Computed values

MgZrIrTl (#216) | r2SCAN | frequency of the lowest Γ-point optical mode (negative values denote imaginary frequencies) 116.0 cm⁻¹
Cu<sub>2</sub>HgSiS<sub>4</sub> (#7), shear strain of +1.5% between the [001] and [010] directions | r2SCAN | frequency of the lowest Γ-point optical mode (negative values denote imaginary frequencies) 38.44 cm⁻¹
InGa<sub>3</sub>N<sub>4</sub> (#115) | r2SCAN | frequency of the lowest Γ-point optical mode (negative values denote imaginary frequencies) 110.1 cm⁻¹ | κ<sub>l</sub>,avg (300 K) 90.83 W/m·K | κ<sub>L</sub> (⊥ c, 300 K) 105.7 W/m·K | c-axis phonon thermal conductivity κ<sub>ph</sub> at T = 300 K 61.00 W/m·K | average lattice thermal conductivity of the isotopically pure crystal at 300 K 104.1 W/m·K; vs measured: In0.25Ga0.75N (alloy, P63mc): thermal conductivity = 2.8 W/(m K) (film, 608 nm, 295 K, time-domain thermoreflectance)
K<sub>2</sub>NaSb (#216) | PBEsol | frequency of the lowest Γ-point optical mode (negative values denote imaginary frequencies) 77.88 cm⁻¹ | birefringence Δn (n<sub>e</sub> − n<sub>o</sub>) 0.000